At the DFT-PBE level, nitratine (NaNO$_3$) (P = 3 GPa) shows a volume of 11.9 Å³ per atom. In the lab, NaNO3 (R-3c) at ambient pressure shows a volume of 12.69 Å³/atom (diffraction).

At the MACE-MPA-0 (machine-learned potential) level, ordered Ba$_{0.5}$Ca$_{0.5}$NbO$_3$ (P4/mmm, #123) shows a volume of 13.7 Å³ per atom.

At the PET-MAD-S 1.6 (machine-learned potential) level, PdNiGeSi (Pmc2$_1$, #26) shows a volume of 14.0 Å³ per atom.

At the DFT-PBE level, simple cubic Sb shows a volume of 29.9 Å³ per atom. Experiment gives it a volume of 31.55 Å³/atom (diffraction).